| Formula | Symmetry | Case | Functional | Remark | Computed E_gap [eV] | observed |
|---|---|---|---|---|---|---|
| KSnFBr2 | #11 | - | HSE12s | - | 3.65 | - |
| HfZr5In4 | #123 | (110) slab, 4.4 Å slab | HISS | - | 0.00 | - |
| Ru2CoAl3 | #123 | - | HSE06 | - | 0.00 | - |
| Fe8Sn | #139 | (001) slab, 7.1 Å slab | HSE06 | - | 0.00 | - |
| Na3LiCa4Tl4Sn4 | #215 | - | sX-LDA | doubtful: the gap is so narrow that the bands may be crossed or inverted | 0.10 | - |
| Mg2LaPd2 | #139 | (100) slab, 4.1 Å slab | r²SCAN+SOC | - | 0.00 | - |
| VMo2 | P21/m | (010) surface, 10.9 Å film | HSE06 | - | 0.00 | - |
| MgPb2Sn2Se5 | Imm2 | - | r²SCAN | - | 0.27 | - |
| BaRh2Sb | #166 | (10-10) slab, 5.2 Å slab | r²SCAN | - | 0.00 | - |
| TaVW4Mo2 | P-4m2 | - | r²SCAN | - | 0.00 | - |
| In8Sn3 | C2/m | - | vdW-DF | - | 0.00 | - |
| Ti4Mn2Rh4Au2AlGa3 | #42 | - | r²SCAN | - | 0.00 | - |
| GdRu2B2 | #70 | (010) slab, 4.4 Å slab | HSEsol | - | 0.00 | - |
| RuCo3Cu4Au | #44 | - | HSE06 | - | 0.00 | - |
| ScRu4Sn6 | #121 | (001) slab, 9.8 Å slab | PBEsol | - | 0.00 | - |
| MnRu5Al4 | #123 | (110) slab, 4.2 Å slab | PBEsol+DMFT | - | 0.00 | - |
| Nb3Pd | #65 | (010) slab, 8.7 Å slab | PBEsol | - | 0.00 | - |
| PtPd6Au2 | #12 | (100) slab, 8.3 Å slab | r²SCAN+SOC | - | 0.00 | - |
| Mg2SeI2 | #166 | 2D sheet, N = 3 layers | HSE12 | - | 3.79 | - |
| SrNb2O6 | P-31m | - | HSE06 | - | 5.39 | SrNb2O6 (P21/c): band gap = 4.18 eV (powder, UV-vis diffuse reflectance absorption edge) |
| pyrite platinum pernitride | - | - | LDA | - | 1.66 | - |
| Rb2TeO2F4 | #87 | (101) slab, 5.1 Å slab | HSE06 | - | 5.52 | - |
| In4SbSe3 | #139 | (100) slab, 8.8 Å slab | r²SCAN+D3(BJ) | - | 0.00 | - |
| La4RuIr | #65 | (100) slab, 18.8 Å slab | HISS+SOC | - | 0.00 | - |
| CdHgS2 | #122 | (110) slab, 8.3 Å slab | r²SCAN+SOC | - | 1.48 | - |
| U2Pt2In | P42/mnm | - | r²SCAN | - | 0.00 | band gap = 0 eV (metallic, no gap) |
| Rb2LiAlH6 | Fm-3m | - | HISS | - | 3.83 | - |
| V7Ru5 | #65 | (010) slab, 6.3 Å slab | LDA | - | 0.00 | - |
| Ca2Ag2Zn | #12 | - | r²SCAN | - | 0.00 | - |
| InSiS3 | P-31m | sheet, 3 layers | HSE12s | - | 2.59 | - |
| BiAs3Se6 | #11 | - | HSE06 | - | 1.02 | - |
| Ga2TeSe | #12 | 2D sheet, layer count 1 | HSE12 | - | 2.58 | GaTe0.5Se0.5 (alloy, monoclinic, C2/m): band gap = 1.8 eV (nanostructure, photoluminescence) |